First-principles data

crystal  symmetry  system  functional  computed energy gap [eV]  measured
ScAuSn  -  slab model of the (10-10) surface, thickness t ≈ 8 Å (ordered-cell indices), Cu substitution at the outermost Au sites  HSE06  0.0  -
Sr2NbO4 (100) surface  #139  8.0 Å slab  HSE06  0.0  -
TiSnS4  Imma  (110) surface, 7.5 Å film  HSE06  1.4  -
YHSe2  #11  2D form, number of layers: 2  r²SCAN+D3(BJ)  2.1  -
Bi2SbGaTe6  #6  2D form, number of layers: 2  HSE06  0.4  -
Ga2TeSe  #12  2D form, number of layers: 3  HSE12  1.8  GaTe0.5Se0.5 (alloy, monoclinic, C2/m): band gap 1.8 eV (nanostructure, photoluminescence)
Rb2CdSnTe4 (100) surface  #121  13.1 Å slab  HSE06  1.9  -
PtGaGe (110) surface  #216  4.2 Å slab  LDA  0.0  -
PbTe (lead monotelluride)  #194  -  HSE06  0.4  PbTe (rock salt, Fm-3m): band gap 0.19 eV (4 K, earlier experiment)
SrGa2Al (110) surface  #62  9.1 Å slab  HISS  0.0  -
Lu4ZrTi3O14  #166  -  r2SCAN  3.1  -
LiIn5S4Se4  P-42m  -  LDA  1.0  -
ZrNi2Al5 (100) surface  #139  10.0 Å slab  PBEsol  0.0  -
Y3NiSn5 (10-10) surface  #189  6.6 Å slab  SG4  0.0  -
SrAgCu2Sb2 (10-10) surface  #164  3.8 Å slab  PBEsol  0.0  -
Ag2Cu5 (001) surface  #139  11.9 Å slab  vdW-DF2  0.0  -